Crystal	Space group	Case	Method	V/N [Å3/atom]	lab value
rutile TaO2	P42/mnm	-	PBE	12	TaO2 (I41/a): volume = 11.31 Å³/atom (diffraction)
TiSrY2O6	R32	pressurized to 4 GPa	MACE-MPA-0 (machine-learned potential)	15	-
Na2Sb2O3S3	R3	-	PBE	19	-
AuCuBrI	Pmm2	pressurized to 3 GPa	PET-OMAD-S (machine-learned potential)	26	-
tetragonal YOCl	P4/nmm	-	PBE	17	volume = 16.75 Å³/atom (diffraction)
Cu2MgSnS4	P-3m1	-	CHGNet 0.3.0 (machine-learned potential)	23	-
YAlO3	R32	+1% biaxial strain in the (0001) plane	MACE-MPA-0 (machine-learned potential)	12	unstrained YAlO3 (P63/mmc): volume = 12.34 Å³/atom (diffraction)
W3Ta	Pm-3n	(110)-plane biaxial strain: -2%	PBEsol	16	-